1. rock-salt ZnO: rigid-ion Morse (force field) volume 9.1 A^3/atom [observed: ZnO (P63mc): volume 11.90 Å³/atom (293 K, diffraction)]
2. Cr2WSi6(001) slab (No. 21), 12.8 Å thick film: GGA-PBEsol (remark: doubtful) average nearest-neighbour interatomic distance 2.428 Å, vertical distance between the film's topmost and bottommost nuclei 10.86 Å, min. internuclear distance 2.344 Å
3. NiSi2P3(100) slab (No. 44), 10.5 Å thick film: GGA-PBEsol workfunction 5.31 eV
4. Bi2In2Eu (No. 164): r2SCAN meta-GGA largest atomic spin magnetic moment 6.964 μB